At the r²SCAN+rVV10 level, Ba2MgHgO4 in P4/mmm shows a crystal density of 6.49 g/cm^3, an energy above the lowest-energy combination of other phases of 45 meV atom⁻¹ and a cohesive energy E_c of 4.62 eV/atom.
According to r2SCAN, rhombohedral Tl8V2O9 in R-3m has a volume of 22.5 Å^3/atom.
At the HSE06 level, orthorhombic RbFe2SeS2 in Cmcm shows a computed band gap of 2.24 eV.
At the r²SCAN+rVV10 level, Nd2CuO4-type La2PdO4 shows an enthalpy of formation of -2.87 eV/atom.
At the r2SCAN level, rhombohedral ordered Cs0.5Rb0.5SrBr3 in R32 shows an enthalpy of formation of -2.26 eV/atom.
At the r2SCAN level, alpha-PbO2-type SnO2 in Pbcn shows a volume of 11.9 Å^3/atom. In experiments on SnO2 (P42/mnm), the volume is 11.97 Å³/atom (diffraction).
At the PBEsol level, rhombohedral Co3ZnH in R3m shows a magnetization M of 0.00 Bohr magnetons per atom.
At the r2SCAN level, triclinic PtScF6 in P-1 shows a site magnetic moment (max.) of 0.55 μB, a J_s of 0.00 T and an energy gain of the FM state over the most stable alternative spin configuration of -1 meV per magnetic atom.
At the PBE level, tetragonal Cu4TiSe4 in P-42m shows an enthalpy of formation of -0.48 eV/atom.
According to r²SCAN+U, NaTl2FeF6 in Fm-3m has a volume of 15.1 Å^3/atom.
According to r²SCAN+D4, monoclinic SiH2IF in P21/m has a volume of 20.1 Å^3/atom.
At the r²SCAN+rVV10 level, Cu13Ti5Se16 in Pmm2 shows an enthalpy of formation of -0.63 eV/atom.